1. orthorhombic gadolinium zirconate (Gd₂Zr₂O₇) (space group Ama2, no. 40), (110) slab: r²SCAN ionisation energy 6.14 eV
2. orthorhombic Cr₂Zr₂SiO₁₂ (space group Pbcn, no. 60): BEEF-vdW calculated smallest direct gap 1.90 eV
3. rhombohedral Zn₃Be₁₂GeSe₁₆ (space group R3m, no. 160), nonmagnetic calculation: r2SCANh mass per unit volume 4.55 g/cm3
4. Zr2O(AsO4)2 (space group C2/m): r²SCAN calculated VBM–CBM gap 5.11 eV
5. triclinic HgSbTeF₇ (space group P1̄, no. 2): r2SCAN+rVV10 calculated VBM–CBM gap 0.00 eV
6. monoclinic Zn₃Ga₂Sn₂SiN₈(010) slab (space group Pc, no. 7): r²SCAN ionisation energy 5.52 eV
7. Sc2Mg3Sn3 (space group P63/mcm), (0001) surface: r²SCAN surface formation energy 0.81 J m-2
8. orthorhombic InAlO₃ (space group Pnma, no. 62): r2SCAN+rVV10 modulus of rigidity 74 GPa, Young's modulus 193 GPa
9. Mn9Fe11Ge12 (space group P-62m), double counting: fixed, kelvin: 600: r2SCAN+DMFT at 600 K with a fixed double counting, paramagnetic E_g (DMFT, paramagnetic) 0.0 eV, largest long-lived local moment along one axis in paramagnetic DMFT 2.94 μB, largest equal-time local moment along one axis in DMFT 3.25 μB
10. cubic AcGaO₃ (space group Pm3̄m, no. 221): r²SCAN total magnetic moment per atom 0.00 μB/atom
11. monoclinic RhPd₂As₆ (space group P2₁/c, no. 14): r²SCAN mass per unit volume 7.69 g/cm3, E_compound − E_competing phases 14 meV/atom, cohesive energy per atom 3.83 eV atom⁻¹, electronic DOS g(E_F) 0.17 per eV per atom
12. tetragonal indium mononitride (InN) (space group P4₂/mnm, no. 136): r2SCAN+rVV10 total magnetic moment per atom 0.00 μB/atom
13. tetragonal La₃CuO₃Se₂ (space group P4/nmm, no. 129): the study of doping limits (r2SCAN, against HSE06's band edges) Fermi-level limit for hole doping, measured upward from the top of the valence band -0.56 eV, E_C − E_F at the n-type doping limit 1.99 eV
14. rhombohedral Ta₄Au₄C₃(0001) slab (space group R3̄m, no. 166): r²SCAN surface formation energy 1.00 J m-2
15. hexagonal Ac₃AgSiSe₇ (space group P6₃, no. 173): r2SCAN+rVV10, without spin-orbit coupling, over all directions effective mass of electrons 0.86 m₀
16. cubic LiScTe₂ (space group Fd3̄m, no. 227): r²SCAN total magnetic moment per atom 0.00 μB/atom
17. orthorhombic Ba₂O(O₂) (space group Pbcn, no. 60): r²SCAN atomic volume 18.9 Å³ per atom
18. corundum-type Mg₄Ta₂O₉ (space group P3̄c1, no. 165), wavelength: 653: HSE 653 nm refractive index calculated with the HSE06 hybrid functional 1.89, birefringence at 653 nm from the HSE06 band structure 0.054
19. cubic MnPd₇ (space group Fm3̄m, no. 225): r²SCAN total magnetic moment per atom 0.80 μB/atom
20. NaMn3Si3 (space group P63/m): r²SCAN mass per unit volume 4.48 g/cm3, E_compound − E_competing phases 403 meV/atom, cohesive energy per atom 3.42 eV atom⁻¹, electronic DOS g(E_F) 0.28 per eV per atom
21. rhombohedral Ge₂(SO₃)(SeO₃)₃ (space group R3̄, no. 148): HSE calculated VBM–CBM gap 4.67 eV
22. tetragonal AgPN₂(100) slab (space group I4̄2d, no. 122): r²SCAN surface formation energy 1.64 J m-2
23. rhombohedral Sr₃Ru₂O₉(101̄4) slab (space group R3̄m, no. 166): r²SCAN work function φ 5.33 eV
24. rhombohedral RbBa₂Ca₂H₉ (space group R3̄m, no. 166): HSE calculated VBM–CBM gap 4.01 eV
25. Heusler Fe₂MnSi: r²SCAN atomic volume 10.8 Å³ per atom [lab value: volume = 10.92 Å³/atom (diffraction)]
26. Cr2GaGeC (space group P-6m2): DFT-LDA modulus of rigidity 90 GPa, Young's modulus 232 GPa
27. Ta36InSi17C18 (space group P-6m2): r²SCAN compression modulus 232 GPa
28. orthorhombic LiCd₂AlTe₄ (space group Pmn2₁, no. 31): HSE calculated VBM–CBM gap 2.48 eV
29. tetragonal SrRuSi (space group P4/nmm, no. 129): r²SCAN formation energy -0.65 eV atom⁻¹
30. orthorhombic Cs₂LiAlAs₂ (space group Cmce, no. 64): optB86b-vdW mass per unit volume 4.41 g/cm3, E_compound − E_competing phases 10 meV/atom
31. monoclinic Li₂Pd₂Be (space group Pm, no. 6): r²SCAN mass per unit volume 6.16 g/cm3, E_compound − E_competing phases 11 meV/atom, cohesive energy per atom 3.47 eV atom⁻¹, electronic DOS g(E_F) 0.23 per eV per atom
32. monoclinic potassium iron(III) diphosphate (KFeP₂O₇) (space group P2₁/c, no. 14): r2SCAN+U total magnetic moment per atom 0.00 μB/atom